Calculated properties

NaNbO3 (Amm2)
functional: GW (G0W0@PBE)
calculated smallest valence-to-conduction band gap at the same k-point: 4.418 eV
measured: NaNbO3 (Pbcm): smallest direct gap 4.45 eV (295 K, spectroscopic ellipsometry)

IrNi2Si6 (P-3m1, No. 164)
functional: DFT-PBE
crystal density: 6.216 g/cc
average distance from each atom to its closest neighbor: 2.369 Å
unit cell dimension a: 3.924 Å
length of lattice vector c: 9.578 Å
mean distance between the iridium site and the 8 closest atoms: 2.445 Å

ordered Sn0.25Ge0.5Si0.25O2 (C2, No. 5)
functional: DFT-PBE
hole effective mass m_h* harmonically averaged over directions: 3.232 m_e

GeSc2SeTe3 (Imm2, No. 44)
functional: DFT-r2SCAN
crystal density: 5.280 g/cc
average distance from each atom to its closest neighbor: 2.793 Å
unit cell dimension a: 5.773 Å
b: 5.817 Å
length of lattice vector c: 11.69 Å
mean first-shell distance ⟨R⟩ for the Sc site: 2.878 Å

L12 FeNi3 (Pm-3m)
functional: DFT-PBEsol
density of states at the Fermi level: 0.766 states/eV per atom
average band velocity magnitude at E_F: 2.882 10⁵ m/s
near-E_F spin polarization: -58.93 %
highest spin magnetic moment among all atomic sites: 2.832 μB
measured: ordered moment 2.97 μB (Cu3Au type (L1_2), for Fe, 298 K, neutron diffraction and magnetization)

Mg3SSeTe (P3m1)
functional: DFT-PBEsol
bulk modulus B_0: 45 GPa

Ta3SbO10 (Pmm2, No. 25)
functional: HSE06@PBE
calculated VBM–CBM gap: 2.89 eV

CaZnCl4, 2D form, +0.75% biaxial strain in its plane
functional: PBE+D4
energy relative to the unstrained structure: 0.485 meV/atom
mean in-plane 2D stress (positive = tensile): 0.309 N/m

HfSnTe4 (I-4, No. 82)
functional: MACE-MPA-0 (machine-learned potential)
remark: without LO-TO splitting
top zone-centre optical mode: 166 1/cm

SnSe2, sheet
functional: AM05
remark: doubtful: it includes the strain energy of another functional's geometry
E_form: -0.36 eV/atom

PbCdTe2 (P-6m2)
functional: PBE+D3(BJ)
E_form: -0.08 eV/atom

ordered Ta0.25Nb0.75C (P-6m2, No. 187), +0.8% biaxial strain in the (0001) plane
functional: DFT-PBE
unit cell dimension a: 3.736 Å
length of lattice vector c: 8.851 Å
crystal density: 7.881 g/cc
average distance from each atom to its closest neighbor: 2.157 Å
smallest first-neighbour distance of tantalum: 2.157 Å
first-shell Ta bond distance (max.): 2.205 Å